Compound & Space group & Case & Method & Result & experimental value \\
\hline
η-Cu2In & - & under 5 GPa & r2SCAN & lattice constant a 4.363 Å; lattice constant c 5.221 Å; density 9.335 g/cm³; mean distance to the nearest neighbour 2.549 Å; shortest distance from In to its first shell of neighbours 2.519 Å; longest distance from In to its first shell of neighbours 2.837 Å & Cu2In (Ni2In type, P63/mmc) at ambient pressure: a = 4.278, c = 5.249 Å \\
AuCuSnBi & No. 25 & - & PBE & lattice constant a 4.350 Å; lattice constant b 5.482 Å; lattice constant c 7.751 Å; density 10.57 g/cm³; mean distance to the nearest neighbour 2.722 Å & - \\
Zr3GeO8 & I-42m & - & PBEsol & lattice constant a 5.000 Å; lattice constant c 10.43 Å; density 6.042 g/cm³; mean distance to the nearest neighbour 1.945 Å & a = 5.005, c = 10.55 Å (neutron diffraction) \\
Mn2AsP2 & No. 194 & (11-20) biaxial strain, ε = +1.5% & rev-vdW-DF2 & lattice constant a 3.002 Å; lattice constant c 17.09 Å; density 6.228 g/cm³; mean distance to the nearest neighbour 2.302 Å; shortest distance from As to its first shell of neighbours 2.473 Å; longest distance from As to its first shell of neighbours 2.491 Å & - \\
Ga2NP & No. 160 & - & PBEsol & lattice constant a 3.510 Å; lattice constant c 17.48 Å; density 4.926 g/cm³; mean distance to the nearest neighbour 2.064 Å & - \\
Mo3Mn3Pt2 & No. 187 & - & PBEsol & lattice constant a 5.437 Å; lattice constant c 4.223 Å; density 12.94 g/cm³; mean distance to the nearest neighbour 2.567 Å & - \\
Sc6CoTe2 & No. 189 & - & PBEsol & lattice constant a 7.652 Å; lattice constant c 3.696 Å; density 5.173 g/cm³; mean distance to the nearest neighbour 2.806 Å; shortest distance from Co to its first shell of neighbours 2.580 Å; longest distance from Co to its first shell of neighbours 2.580 Å & a = 7.718 Å (polycrystal, 295 K, powder X-ray diffraction) \\
LaLuAl2O6 & I-42m & -2% uniaxial strain along [110] & PBE & lattice constant a 5.266 Å; lattice constant c 7.623 Å; density 7.290 g/cm³; mean distance to the nearest neighbour 2.001 Å; shortest distance from La to its first shell of neighbours 2.494 Å; longest distance from La to its first shell of neighbours 2.920 Å & - \\
TaMoSi2 & No. 166 & - & r2SCAN & lattice constant a 3.595 Å; lattice constant c 17.37 Å; density 8.532 g/cm³; mean distance to the nearest neighbour 2.515 Å & - \\
Pb6SSe2Te3 & No. 5 & - & PBE & lattice constant a 7.774 Å; lattice constant b 13.61 Å; lattice constant c 7.782 Å; density 7.777 g/cm³; mean distance to the nearest neighbour 3.025 Å; β of the conventional cell 109.7 ° & - \\
GaAl2N3 & No. 156 & - & PBE & lattice constant a 3.158 Å; lattice constant c 15.29 Å; density 4.167 g/cm³; mean distance to the nearest neighbour 1.918 Å; shortest distance from Ga to its first shell of neighbours 1.940 Å; longest distance from Ga to its first shell of neighbours 1.989 Å & - \\
ordered Mg0.5Zn0.5O & No. 160 & (0001) biaxial strain, ε = +0.5% & PBE & lattice constant a 3.287 Å; lattice constant c 15.85 Å; density 4.087 g/cm³; mean distance to the nearest neighbour 1.995 Å; shortest distance from O to its first shell of neighbours 1.991 Å; longest distance from O to its first shell of neighbours 2.017 Å & - \\
GeBi2Sb2Te7 & No. 156 & - & rVV10 & lattice constant a 4.418 Å; lattice constant c 24.10 Å; density 6.634 g/cm³; mean distance to the nearest neighbour 3.095 Å & - \\
In2NAs & No. 160 & (11-20) biaxial strain, ε = +3% & PBE & lattice constant a 3.991 Å; lattice constant c 20.62 Å; density 5.748 g/cm³; mean distance to the nearest neighbour 2.337 Å; shortest distance from N to its first shell of neighbours 2.209 Å; longest distance from N to its first shell of neighbours 2.416 Å & - \\
Cu3As (tricopper arsenide) & No. 220 & - & LDA & lattice constant a 9.417 Å; density 8.450 g/cm³; mean distance to the nearest neighbour 2.376 Å; shortest distance from As to its first shell of neighbours 2.376 Å; longest distance from As to its first shell of neighbours 2.533 Å & a = 9.6 Å (domeykite (α), cubic), density 7.81 g/cm³ (domeykite) \\
antiperovskite Cr3PtN & - & ferromagnetic (111) planes stacked antiferromagnetically & PBE & lattice constant a 3.860 Å; density 10.54 g/cm³; mean distance to the nearest neighbour 2.090 Å & Cr3PtN (Pm-3m): a = 3.879 Å (experimental column of Table 9.1) \\
Rb2Cr4O7 & No. 8 & - & PBE+U & lattice constant a 5.225 Å; lattice constant b 9.441 Å; lattice constant c 6.995 Å; β of the conventional cell 91.80 ° & - \\
GeSn2 & No. 164 & under 1.5 GPa & PBE & lattice constant a 4.441 Å; lattice constant c 10.92 Å; density 5.521 g/cm³; mean distance to the nearest neighbour 2.669 Å; shortest distance from Ge to its first shell of neighbours 2.655 Å; longest distance from Ge to its first shell of neighbours 2.698 Å & - \\
ordered Sn0.5Ge0.5O2 & No. 13 & (100) biaxial strain, ε = -1.2% & r2SCAN & lattice constant a 4.608 Å; lattice constant b 5.449 Å; lattice constant c 4.931 Å; density 6.856 g/cm³; mean distance to the nearest neighbour 1.895 Å; shortest distance from O to its first shell of neighbours 1.846 Å & - \\
LaInO3 (lanthanum indate) & No. 167 & - & PBEsol & lattice constant a 5.885 Å; lattice constant c 13.95 Å; density 7.184 g/cm³; mean distance to the nearest neighbour 2.185 Å; shortest distance from In to another atom 2.150 Å & - \\
Ga3Al3As2Sb4 & No. 8 & (100) biaxial strain, ε = -2.4% & r2SCAN & lattice constant a 22.25 Å; lattice constant b 4.126 Å; lattice constant c 6.800 Å; density 4.932 g/cm³; mean distance to the nearest neighbour 2.503 Å; shortest distance from Sb to its first shell of neighbours 2.602 Å & - \\
ordered Ge1.5Si1.5N4 & No. 6 & - & PBE & lattice constant a 7.905 Å; lattice constant b 3.026 Å; lattice constant c 7.909 Å; density 4.180 g/cm³; mean distance to the nearest neighbour 1.779 Å; β of the conventional cell 119.6 ° & - \\
ScAlO3 (scandium aluminate) & No. 12 & -0.75% [100] uniaxial strain & PBEsol & lattice constant a 12.50 Å; lattice constant b 3.123 Å; lattice constant c 5.850 Å; density 3.564 g/cm³; mean distance to the nearest neighbour 1.829 Å; shortest distance from O to its first shell of neighbours 1.764 Å & unstrained ScAlO3 (perovskite, Pnma): density 4.28 g/cm³ \\
ordered In0.75Ga0.25As & No. 38 & under 8 GPa & PBE & lattice constant a 4.131 Å; lattice constant b 8.274 Å; lattice constant c 11.69 Å; density 5.934 g/cm³; mean distance to the nearest neighbour 2.489 Å; shortest distance from In to its first shell of neighbours 2.543 Å & - \\
Cd2CoGe2O7 & P-421m & - & PBE+U & lattice constant a 8.197 Å; lattice constant c 5.169 Å & - \\
Mo2Re2S5Se3 & No. 6 & +1.6% [010] uniaxial strain & PBE+D3(BJ) & lattice constant a 5.506 Å; lattice constant b 3.202 Å; lattice constant c 12.27 Å; density 7.381 g/cm³; mean distance to the nearest neighbour 2.422 Å; shortest distance from Mo to its first shell of neighbours 2.384 Å & - \\
Pd3Ni3GeSi2 & No. 6 & - & PBEsol & lattice constant a 6.205 Å; lattice constant b 3.388 Å; lattice constant c 6.233 Å; density 9.046 g/cm³; mean distance to the nearest neighbour 2.345 Å; β of the conventional cell 119.0 ° & - \\
ordered ZnS0.5Se0.5 & No. 8 & - & PBEsol & lattice constant a 14.40 Å; lattice constant b 3.883 Å; lattice constant c 6.721 Å; density 4.827 g/cm³; mean distance to the nearest neighbour 2.355 Å; β of the conventional cell 117.8 ° & - \\
Hg2PF & No. 160 & - & PBEsol & lattice constant a 4.218 Å; lattice constant c 18.00 Å; density 8.104 g/cm³; mean distance to the nearest neighbour 2.456 Å & - \\
Ta2NbSi6 & No. 21 & (001) biaxial strain, ε = +3% & r2SCAN & lattice constant a 4.929 Å; lattice constant b 8.539 Å; lattice constant c 6.501 Å; density 7.566 g/cm³; mean distance to the nearest neighbour 2.570 Å; shortest distance from Ta to its first shell of neighbours 2.613 Å & - \\
GaAl2BN4 & No. 25 & - & PBE+D3(BJ) & lattice constant a 3.004 Å; lattice constant b 5.900 Å; lattice constant c 5.278 Å; density 3.382 g/cm³; mean distance to the nearest neighbour 1.676 Å & - \\
Ni2AgSn & No. 225 & +3% [111] uniaxial strain & PBEsol & lattice constant a 6.115 Å; density 10.00 g/cm³; mean distance to the nearest neighbour 2.621 Å; shortest distance from Sn to its first shell of neighbours 2.616 Å; longest distance from Sn to its first shell of neighbours 2.743 Å; mean transverse strain -0.850 % & - \\